Li2CoCl4 (space group Cmmm), uniaxially strained by +1.5% along [010] by r²SCANh (remark: doubtful: the cells may differ in a second way, such as a distortion that only some of them made, so their differences needn't come from the stated change) -> calculated electronic band gap 2.51 eV
Al4Te2SeS (space group P3m1), (0001) biaxial strain, ε∥ = +3%, ε⊥ = 0 by PBE+D3(BJ) -> strain energy per atom 14.39 meV/atom, ⟨σ∥⟩ (tension positive) 2.761 GPa
TaNb2P3 (space group I4/mmm), pressurized to 4 GPa by GGA-PBEsol -> lattice parameter along the a axis 3.526 Å, unit-cell edge length c 14.98 Å, volumetric mass density 8.199 g/cm^3, mean distance to the closest neighbouring atom 2.471 Å, minimum distance from P to its nearest neighbors 2.465 Å, first-shell P bond distance (max.) 2.551 Å
MgCuO2 (space group Ama2) by MACE-MPA-0 (machine-learned potential) -> bulk modulus B0 110 GPa
cubic perovskite PbTiO3 by r²SCAN -> directionally averaged hole effective mass (harmonic mean) 0.448 m_e, polycrystalline shear modulus in the Voigt-Reuss-Hill approximation 106.8 GPa, VRH Young's modulus 271.4 GPa, elastic constant C11 334.1 GPa, elastic constant C12 128.1 GPa [experiment: C11 = 234 GPa (cubic paraelectric, 783 K); PbTiO3 (P4mm): Young's modulus = 81 GPa (298 K)]
LaPd3B (space group Pm-3m), pressurized to 16 GPa by LAK -> V/N 16.1 Å³/atom [experiment: LaPd3B (Pm-3m) at ambient pressure: volume = 15.13 Å³/atom (diffraction)]
PbSi3Ge4 (space group P-4m2) by GFN1-xTB (tight binding) -> density of states within about 0.2 eV of the Fermi energy 0.040 states/eV per atom, polycrystalline shear modulus in the Voigt-Reuss-Hill approximation 29.60 GPa, VRH Young's modulus 77.45 GPa, elastic constant C11 112.8 GPa, elastic constant C12 35.75 GPa, elastic constant C13 52.95 GPa
Al4SnSiO10 (space group Amm2) by SevenNet-0+D3(BJ) (machine-learned potential) -> V/N 10.2 Å³/atom
LaO (space group Fm-3m), on the lattice of SmO by PET-OMat-S (machine-learned potential) -> bulk modulus B0 184 GPa
SnGe3SeTe3 (space group Cm) by SevenNet-0 (machine-learned potential) -> polycrystalline shear modulus in the Voigt-Reuss-Hill approximation 15.50 GPa, VRH Young's modulus 39.70 GPa
WMo3S4Se4 (space group Cm) by PBE+D3(BJ) -> lattice parameter along the a axis 25.51 Å, unit cell dimension b 3.216 Å, unit-cell edge length c 5.560 Å, volumetric mass density 6.812 g/cm^3, mean distance to the closest neighbouring atom 2.440 Å, angle β between the conventional lattice vectors a and c 101.8 degrees
Ti2CdSi (space group Pmmm) by GGA-PBE -> V/N 16.7 Å³/atom
Ba3Ru2O7 (space group I4/mmm) by GGA-PBEsol -> DOS spin polarization near EF -6.75 %
Sn2CGe (space group P-4m2), pressurized to 6 GPa by GGA-PBEsol (remark: without LO-TO splitting) -> top zone-centre optical mode 512 1/cm
SiGe (space group P3m1) by Tersoff (force field) -> V/N 21.3 Å³/atom
hexagonal Pt2Si by GGA-PBEsol -> V/N 14.4 Å³/atom [experiment: Pt2Si (I4/mmm): volume = 15.49 Å³/atom (diffraction)]
HfTiF8 (space group P2) by GGA-PBE -> calculated Eg^dir 4.578 eV
W3Ta (space group P2/m) by r²SCAN (remark: doubtful: it includes the strain energy of another functional's geometry) -> formation energy -0.06 eV atom⁻¹
SrPbTi2O6 (space group P4/mmm), (001)-plane biaxial strain: -2% by r²SCAN+rVV10 (remark: doubtful) -> electron band mass 0.64 m_e
mixed-valence perovskite CsAuCl3, uniaxially strained by +2.4% along [001] by GGA-PBEsol -> min. optical phonon freq. at Γ (imag. as negative) 32.05 1/cm
CdZnSe2 (space group P3m1) by GGA-PBEsol -> V/N 25.2 Å³/atom
BaAl2ZrO6 (space group R32) by LDA -> directionally averaged hole effective mass (harmonic mean) 1.045 m_e
HfZrMo2N4 (space group Pmm2), (001)-plane biaxial strain: +2% by GGA-PBEsol -> V/N 10.9 Å³/atom
GeSi3 (space group P3m1), (0001)-plane biaxial strain: +1.5% by HSE06@PBE -> calculated electronic band gap 0.94 eV